Ru, (0001) film, about 8 Å thick, with Fe for the outermost Ru by vdW-DF => workfunction 4.2 eV
NiZnSn2(10-10) slab (P-3m1, #164), 7.2-Å-thick slab by PBE => workfunction 4.2 eV
WMo2(010) slab (Fmmm, #69), 11.1-Å-thick slab by r2SCAN => workfunction 4.6 eV
Ti3CN2(10-10) slab (P-3m1, #164), 5.2-Å-thick slab by r2SCAN => workfunction 3.9 eV
FeCo5(001) slab (P2/m, #10), 18.1-Å-thick slab by PBEsol => workfunction 5.2 eV
ScCu2N2Cl(11-20) slab (P-6m2, #187), 7.9-Å-thick slab by PBEsol => workfunction 4.7 eV
TaNbN2(11-20) slab (P-6m2, #187), 8.8-Å-thick slab by PBEsol => workfunction 4.3 eV
CdZn(11-20) slab (P-6m2, #187), 8.7-Å-thick slab by revPBE => workfunction 3.5 eV
Hf3CN2 (I4/mmm), (110) surface, 6.9 Å film by PBE => workfunction 2.6 eV
NiSi, (001)-oriented slab, thickness ~11 Å, Ge replacing the outermost Si atoms by PBE => workfunction 4.5 eV
FeNiB2 (Pmn21), (100) surface, 6.1 Å film by LDA (remark: doubtful) => workfunction 5.2 eV
ScAuGa (P63mc), (11-20) surface, 4.4 Å film by r2SCAN => workfunction 4.2 eV
Cu2TlSe2(100) slab (I4/mmm, #139), 7.6-Å-thick slab by PBE => workfunction 5.0 eV
TaWS4, vanadium substituting for Ta in a sheet, substituted fraction x = 1/6 by PBEsol => workfunction 5.8 eV
α-Fe(001) slab, 5.7-Å-thick slab by r2SCAN => workfunction 3.7 eV [lab value: work function 4.67 eV ((001) face)]
AlCu, (110)-oriented slab, ca. 8 Å thick by MS2 => workfunction 4.6 eV